When K₆MgAu₈ [Immm] is calculated with r²SCAN+rVV10, the second-largest principal plasma energy ħω_p as a fraction of the largest is 0.89, the flat-surface solar absorptance is 48 %, the T_vis (daylight, 10 nm thick film) is 46 %, the localised surface plasmon Q factor (−ε1/ε2) for 633 nm light is 0.39, the reflectance at 633 nm is 40 % and the polarization contrast in reflectance at 633 nm is 57 points.
We ran r2SCAN meta-GGA on lithium hexafluorostannate [P3̄1m] and found that its net spin moment is 0.00 Bohr magnetons per atom.
We ran r2SCAN meta-GGA on CaLuHf₂N₄ [Imma] and found that its net spin moment is 0.00 Bohr magnetons per atom.
We ran r²SCAN+rVV10 on β-beryllium diiodide and found that its a-axis lattice thermal conductivity at 300 K (r2SCAN, phonon BTE) is 0.64 W m-1 K-1, its b-axis κl at T = 300 K obtained by solving the BTE with the r²SCAN functional is 0.64 W m-1 K-1, its c-axis lattice thermal conductivity at 300 K from the Boltzmann transport equation with r2SCAN is 0.93 W m-1 K-1, its phonon mean free path at 50% cumulative lattice thermal conductivity at 300 K (BTE, r2SCAN) is 24.7 nm, its lattice contribution to the thermal conductivity at 300 K (directional average, single isotope per element, r2SCAN + BTE) is 0.74 W m-1 K-1 and its four-phonon contribution to the total scattering rate of heat-carrying phonons at 300 K (BTE, r2SCAN) is 9.0 %.
We ran r2SCAN meta-GGA on ordered Ga₀.₁₂₅Al₀.₈₇₅N [Cm] and found that its LTC in the direction of easiest heat flow at 300 K from the phonon Boltzmann equation at the r2SCAN level is 147.12 W m-1 K-1.
We ran r2SCAN meta-GGA on orthorhombic dicobalt phosphide and found that its cell volume per atom is 10.6 Å³ per atom. When it is measured, the volume is 10.92 Å³/atom (diffraction).
When MnSiB [I4mm] is calculated with r2SCAN meta-GGA, the B0 is 272 GPa.
When the (116) chalcopyrite CdSiSb₂ surface is calculated with r2SCAN meta-GGA, the surface energy γ is 0.53 J m-2.